DFT results

According to r2SCAN meta-GGA, a lead substitutional on aluminum in In2AlN3 (P3m1, No. 156) (1 in 4) has a calculated HOMO-LUMO energy gap ΔEHL of 0.000 eV.

At the DFT (PBEsol) level, the (100) face of Ca2MgPdZn (Imm2, No. 44) (4.4 Å film) shows a ⟨dNN⟩ of 2.659 Å, a film thickness t from the outermost nuclear positions of 2.769 Å and a smallest interatomic separation of 2.459 Å.

According to DFT-LDA, a sheet of CrSiTe3 (R-3) (1 layer) has a calculated energy band gap of 0.56 eV. In experiments on bulk CrSiTe3 (layered rhombohedral R-3), the band gap is 0.4 eV (single crystal, 300 K, UV-visible absorption).

According to DFT (PBE), YAl3PN3 (Cm) has a formation energy per atom of -1.11 eV/atom.

According to r2SCAN meta-GGA, the (0001) face of WMo3 (R-3m, No. 166) (4.6 Å film) has a D(E) averaged from about 0.2 eV below to about 0.2 eV above EF of 0.630 states/eV per atom.

At the DFT-LDA level, the neutral selenium self-interstitial in TiSSe (P3m1, No. 156) (27-atom cell) shows a D(E) averaged from about 0.4 eV below to about 0.4 eV above EF of 0.415 states/eV per atom.

At the DFT (PBE) level, the (100) surface of Cu3Al (Pmmn) (8.5 Å film) shows a surface formation energy of 1.29 J/m^2.

At the PET-OMat-S+D3(BJ) (machine-learned potential) level, a 2D slab of WSSe (Cm, No. 8) (3 layers) shows a cleavage energy of 0.55 J/m^2.

According to HSE06@PBE, a (0001) film of Si3N4 (about 7 Å thick, with As for the outermost N) has an EA of 3.94 eV.

At the RPBE level, Sn substituting for Ga in CaGa (Cmcm) (8.33% Sn) shows a D(E) averaged from about 0.4 eV below to about 0.4 eV above EF of 0.503 states/eV per atom.

According to DFT-LDA, a 2D slab of WSeTe (P6_3mc, No. 186) (1 layer) has a calculated Eg (direct) of 1.361 eV.

According to r2SCAN+D3(BJ), a sheet of In2SeS (Cm) (3 layers) (remark: doubtful) has an EA of 3.77 eV.